Calculated properties

Al4As3P (R3m), at 6 GPa | r²SCAN (remark: without LO-TO splitting) | highest Γ-point phonon frequency 475 1/cm
CSiSn6 (P3m1), -0.75% (0001) biaxial strain | r²SCAN (remark: without LO-TO splitting) | highest Γ-point phonon frequency 532 1/cm
Sb3Se2 (R-3m), cell parameters taken from Sb3Te2 | PET-OMAD-S (machine-learned potential) (remark: doubtful: it relaxed to a cell whose proportions differ from the given one's by over 8%; without LO-TO splitting) | highest Γ-point phonon frequency 156 1/cm
CsLiSe2Zn (I-4m2) | PBEsol (remark: without LO-TO splitting) | highest Γ-point phonon frequency 370 1/cm
Cd3O4Sr (Pm-3m) | PBEsol (remark: without LO-TO splitting) | highest Γ-point phonon frequency 438 1/cm
Se4Sn5Te (R-3m), cell parameters taken from Pb5Se4Te | PET-MAD-S 1.6 (machine-learned potential) (remark: without LO-TO splitting) | highest Γ-point phonon frequency 155 1/cm
Hg3Se2Te2Zn (Amm2), cell parameters taken from Cd3ZnSe2Te2 | PBEsol (remark: without LO-TO splitting) | highest Γ-point phonon frequency 176 1/cm
Ba2PbSnSe3S (Pm), +2% uniaxial strain along [001], other dimensions held | PBEsol (remark: without LO-TO splitting) | highest Γ-point phonon frequency 189 1/cm
AsSSn2 (R-3m), uniaxial strain ∥ [11-20]: -3.6%, transverse dimensions constant | PET-OMat-S (machine-learned potential) (remark: without LO-TO splitting) | highest Γ-point phonon frequency 169 1/cm
In2Ir (C2/m), +1.5% (001) biaxial strain | r²SCAN (remark: without LO-TO splitting) | highest Γ-point phonon frequency 179 1/cm
Mg2S3Te2Zn3 (R3m) | r²SCAN (remark: without LO-TO splitting) | highest Γ-point phonon frequency 390 1/cm
Cu2STe2Zr (C2/m) | PBEsol (remark: without LO-TO splitting) | highest Γ-point phonon frequency 308 1/cm
HfAuAl (P-6m2) | PET-OMat-S (machine-learned potential) (remark: without LO-TO splitting) | highest Γ-point phonon frequency 317 1/cm
AgAuCa2 (P4/mmm) | PET-OMAD-S (machine-learned potential) (remark: without LO-TO splitting) | highest Γ-point phonon frequency 199 1/cm
Ca4Nb2S9 (P63/m) | MACE-MPA-0 (machine-learned potential) (remark: without LO-TO splitting) | highest Γ-point phonon frequency 407 1/cm
TaVSn2 (I4mm), at 2 GPa | r²SCAN (remark: without LO-TO splitting) | highest Γ-point phonon frequency 228 1/cm
wurtzite silicon carbide, +1.5% (11-20) biaxial strain | PBEsol (remark: without LO-TO splitting) | highest Γ-point phonon frequency 796 1/cm [expt.: unstrained SiC (3-layer polytype, F-43m): highest zone-centre phonon 795 cm⁻¹ (Raman)]
B4Hf3 (Immm) | HSE06 (remark: without LO-TO splitting) | highest Γ-point phonon frequency 750 1/cm
SO2Cl2 (sulphuryl chloride) (Fdd2), at 2 GPa | r2SCAN+D3(BJ) (remark: without LO-TO splitting) | highest Γ-point phonon frequency 1427 1/cm
Al2WZn (I-4m2), -2% (001) biaxial strain | HSE06 (remark: without LO-TO splitting) | highest Γ-point phonon frequency 392 1/cm
CdHg3S4 (I-42m) | PBEsol (remark: without LO-TO splitting) | highest Γ-point phonon frequency 282 1/cm
AuSiSr (P63/mmc) | r²SCAN (remark: without LO-TO splitting) | highest Γ-point phonon frequency 293 1/cm
Bi3FeO (Pm-3m) | MACE-MPA-0 (machine-learned potential) (remark: not the ground state; without LO-TO splitting) | highest Γ-point phonon frequency 218 1/cm
NiO3Pb (R-3) | HSEsol (remark: without LO-TO splitting) | highest Γ-point phonon frequency 735 1/cm
CuF6GaK2 (C2/m) | SevenNet-l3i5 (machine-learned potential) (remark: without LO-TO splitting) | highest Γ-point phonon frequency 546 1/cm
GaIn4P2Sb3 (R3m), +2.4% biaxial strain in (0001), no Poisson relaxation | r²SCAN (remark: without LO-TO splitting) | highest Γ-point phonon frequency 298 1/cm
CN2Nb2Ta (Amm2) | PET-OMat-S (machine-learned potential) (remark: without LO-TO splitting) | highest Γ-point phonon frequency 631 1/cm
AgCaPd2Zn2 (P-3m1) | LDA (remark: without LO-TO splitting) | highest Γ-point phonon frequency 221 1/cm
monoclinic zirconium molybdate (C2/c), +2% uniaxial deformation along [100] | r²SCAN (remark: without LO-TO splitting) | highest Γ-point phonon frequency 1021 1/cm
F6HgPb (R-3), cell parameters taken from HgSnF6 | PBEsol (remark: without LO-TO splitting) | highest Γ-point phonon frequency 499 1/cm
CrB-type tantalum monoboride, [100]–[010] shear strain: +3% | HSE03 (remark: without LO-TO splitting) | highest Γ-point phonon frequency 606 1/cm
PtRu7 (Fmm2) | PBEsol (remark: without LO-TO splitting) | highest Γ-point phonon frequency 258 1/cm